We ran DFT (PBEsol) on Bi2O2S (C2/c) and found that its formation enthalpy is -0.9 eV per atom.
When PbGe (Pmm2, #25) is calculated with PET-OMat-S (machine-learned potential), the volume is 33 Å³ per atom.
We ran DFT (PBEsol) on YCu2GeAs (I4mm, #107) (lattice fixed to that of YRu2GeAs) (remark: doubtful) and found that its DOS near EF (about ±0.2 eV) is 0.440 states/eV per atom.
When ordered SiTe1.5S0.5 (C2, #5) is calculated with DFT (PBEsol), the formation enthalpy is -0.1 eV per atom.
We ran DFT (PBEsol) on Al7Sn3 (C2/m, #12) and found that its volume is 20 Å³ per atom.
When Mg2LaZn2 (I4/mmm, #139) (under biaxial strain of -1% in the (110) plane) is calculated with vdW-DF2 (remark: doubtful: the differences between the cells may be largely numerical noise or rounding; without LO-TO splitting), the highest Γ-point phonon frequency is 272 cm⁻¹.
We ran PET-OMat-S (machine-learned potential) on Ga2AlBAs4 (P3m1) and found that its c44 is 38.02 GPa, its VRH Poisson's ratio is 0.246, its hardness (Vickers, empirical estimate) is 6.538 GPa, its longitudinal acoustic velocity (polycrystalline average) is 5.254 km s⁻¹, its polycrystalline transverse sound velocity is 3.048 km s⁻¹ and its Debye temperature from elastic constants is 363.6 K.
When Ti2NbWAl2 (I4mm, #107) is calculated with DFT (PBEsol), the volume is 16 Å³ per atom.
We ran HSE06 hybrid DFT on chalcopyrite silver gallium selenide and found that its calculated bandgap energy is 1.4 eV. In the lab, it shows a band gap of 1.83 eV.
We ran SevenNet-l3i5 (machine-learned potential) on LaAgO3 (R-3c, #167) and found that its volume is 14 Å³ per atom.
We ran DFT (PBEsol) on L12 Au3Cu (under biaxial strain of +2% in the (110) plane) and found that its strain energy is 6.784 meV atom⁻¹ and its mean in-plane normal stress in the tension-positive convention is 3.984 GPa.
When SiC (Imm2) (+3% biaxial strain in the (001) plane, other dimensions held) is calculated with SCAN0, the calculated min. direct gap is 3.292 eV. In experiments on unstrained SiC (3C, F-43m), the smallest direct gap is 6.0 eV (298 K).